zinc-blende mercury selenide
functional: revPBE
unit-cell parameter a: 6.328 Å
expt.: a = 6.085 Å

lacunar spinel V4GaS8 (space group F-43m, no. 216)
functional: PBE+D3
V spin moment: 0.57 μB
expt.: V4GaS8 (rhombohedral lacunar spinel, R3m): ordered moment 0.22 μB (for V, 1.5 K, powder neutron diffraction)